DFT results

At the PBE0 level, AuHf₂ (I4/mmm, no. 139) shows a lattice constant a of 3.239 Å and a lattice constant c of 11.741 Å. Experimentally, AuHf2 (I4/mmm) has a = 3.231, c = 11.606 Å (C11b).
According to PBE0, C14 Al₂Zr (P6₃/mmc, no. 194) has a lattice constant a of 5.273 Å and a lattice constant c of 8.727 Å. When it is measured, a = 5.282, c = 8.748 Å (Zn2Mg type).
According to vdW-DF-cx, SnGa₄Se₇ (Pc, no. 7) has a lattice constant a of 7.586 Å, a lattice constant b of 6.669 Å, a lattice constant c of 13.032 Å and a cell angle β of 107.08 degrees. In experiments on it, a = 7.577, b = 6.666, c = 13.023 Å (293 K, X-ray diffraction, on the paper's own axes).
According to optB88-vdW, Tl2O3 (Ia-3) has a lattice constant a of 10.730 Å. Measurements on Tl2O3 (Ia-3) find a = 10.543 Å (avicennite, diffraction).
At the PBE level, LaB4 (P4/mbm) shows a lattice constant a of 7.310 Å and a lattice constant c of 4.182 Å. Experiment gives LaB4 (P4/mbm) a = 7.324, c = 4.181 Å.
At the PBEsol level, L12 Al₃Sc (Pm3̄m, no. 221) shows a lattice constant a of 4.073 Å. In the lab, it shows a = 4.103 Å (L12 ordered cubic, 300 K).
At the optB86b-vdW level, CdNa₂Ge₂Se₆ (Cc, no. 9) shows a lattice constant a of 7.562 Å, a lattice constant b of 13.287 Å, a lattice constant c of 12.159 Å and a cell angle β of 98.33 degrees.
According to optB86b-vdW, orthorhombic ZnSiN₂ (Pna2₁, no. 33) has a lattice constant a of 5.257 Å, a lattice constant b of 6.272 Å and a lattice constant c of 5.050 Å. Measurements on it find a = 5.246, b = 6.28, c = 5.022 Å (powder XRD, on the paper's own axes).
At the OFR2 level, rock-salt TiN (Fm-3m) shows a lattice constant a of 4.218 Å. Measurements on TiN (Fm-3m) find a = 4.24 Å (cubic, 298 K).
According to B3LYP, Ba2ZnSi2O7 (C2/c) has a lattice constant a of 8.525 Å, a lattice constant b of 10.865 Å, a lattice constant c of 8.542 Å and a cell angle β of 110.72 degrees.
At the PBE level, alpha-SbO₂ shows a lattice constant a of 5.566 Å, a lattice constant b of 4.911 Å and a lattice constant c of 11.969 Å. Measurements on SbO2 (Pna21) find a = 5.434, b = 4.809, c = 11.779 Å (single crystal, single-crystal X-ray diffraction, on the paper's own axes).
According to PBEsol, Co₂B (I4/mcm, no. 140) has a lattice constant a of 4.901 Å and a lattice constant c of 4.185 Å. Measurements on it find a = 5.01, c = 4.21 Å (CuAl2 type (C16)).
At the revPBE level, TaTlS₃ (Pnma, no. 62) (remark: it relaxed far from the starting structure) shows a lattice constant a of 10.867 Å, a lattice constant b of 3.552 Å and a lattice constant c of 16.388 Å. Experimentally, it has a = 9.228, b = 3.503, c = 14.209 Å (diffraction, on the paper's own axes).
At the HSEsol level, rock-salt LiH shows a lattice constant a of 3.971 Å. In experiments on LiH (Fm-3m), a = 4.093 Å (fcc, 298 K).
According to HSE06, rock-salt GdN has a lattice constant a of 4.977 Å. Measurements on it find a = 4.999 Å.
According to LDA, NaV2O4 (C2/c) has a lattice constant a of 11.716 Å, a lattice constant b of 5.502 Å, a lattice constant c of 4.793 Å and a cell angle β of 105.99 degrees.
At the HSE06 level, SbSBr (Pnma, no. 62) shows a lattice constant a of 8.562 Å, a lattice constant b of 3.961 Å and a lattice constant c of 10.553 Å. Measurements on it find a = 8.26, b = 3.97, c = 9.79 Å (diffraction, on the paper's own axes).
At the optB88-vdW level, In₂Eu₃P₄ (Pnnm, no. 58) shows a lattice constant a of 6.525 Å, a lattice constant b of 15.951 Å and a lattice constant c of 4.324 Å. Experimentally, it has a = 6.699, b = 16.097, c = 4.271 Å (90 K, diffraction, on the paper's own axes).
At the RPBE level, BaFeF4 (Cmc21) shows a lattice constant a of 4.374 Å, a lattice constant b of 15.522 Å and a lattice constant c of 5.979 Å. In the lab, BaFeF4 (Cmc21) shows a = 4.24 Å (on the paper's own axes).
According to r2SCAN+D3, orthorhombic SnCd₂O₄ has a lattice constant a of 5.574 Å, a lattice constant b of 9.883 Å and a lattice constant c of 3.190 Å. In experiments on it, a = 5.546, b = 9.888, c = 3.193 Å (diffraction, on the paper's own axes).
At the revTPSS level, B-type Sm₂O₃ shows a lattice constant a of 14.190 Å, a lattice constant b of 3.625 Å, a lattice constant c of 8.867 Å and a cell angle β of 99.80 degrees. Measurements on Sm2O3 (C2/m) find a = 14.16, b = 3.621, c = 8.84 Å (powder X-ray diffraction, on the paper's own axes).
According to PBE, calcite (CaCO₃) has a lattice constant a of 5.043 Å and a lattice constant c of 17.259 Å. Measurements on it find a = 4.99, c = 17.1 Å (calcite).
At the HSEsol level, HoN (Fm-3m) shows a lattice constant a of 4.813 Å. Measurements on it find a = 4.875 Å (NaCl type).
At the PBE+D3 level, Nowotny–Juza ZnLiN shows a lattice constant a of 4.847 Å. Experimentally, it has a = 4.877 Å (fluorite type).
At the PBE level, xenotime ErPO₄ shows a lattice constant a of 6.918 Å and a lattice constant c of 6.013 Å. Experimentally, ErPO4 (I41/amd) has a = 6.851, c = 5.997 Å (diffraction).
At the RPBE level, rock-salt CoO shows a lattice constant a of 4.294 Å. In experiments on it, a = 4.259 Å (rock-salt).
According to rVV10, Heusler Rh2CuSn (Fm-3m) has a lattice constant a of 6.264 Å. When Rh2CuSn (Fm-3m) is measured, a = 6.146 Å (L21 Heusler, powder, 298 K).
At the PBE level, Bi₂Mg₂Ca (P3̄m1, no. 164) shows a lattice constant a of 4.791 Å and a lattice constant c of 7.716 Å. As measured, it has a = 4.733, c = 7.678 Å (CaAl2Si2 type, trigonal, 300 K, neutron powder diffraction).
According to revPBE, BaLiB₉O₁₅ (R3̄c, no. 167) has a lattice constant a of 11.293 Å and a lattice constant c of 17.364 Å. In the lab, it shows a = 10.982, c = 17.067 Å (diffraction).
At the vdW-DF3-opt2 level, AlSc₂ (P6₃/mmc, no. 194) shows a lattice constant a of 4.863 Å and a lattice constant c of 6.096 Å. Measurements on it find a = 4.888, c = 6.166 Å (Ni2In type, powder, X-ray diffraction).
At the r2SCANh level, rock-salt ThS shows a lattice constant a of 5.714 Å. Experimentally, it has a = 5.68 Å (rock-salt).
According to rev-vdW-DF2, zinc-blende InAs (F4̄3m, no. 216) has a lattice constant a of 6.144 Å. In the lab, it shows a = 6.058 Å (298 K).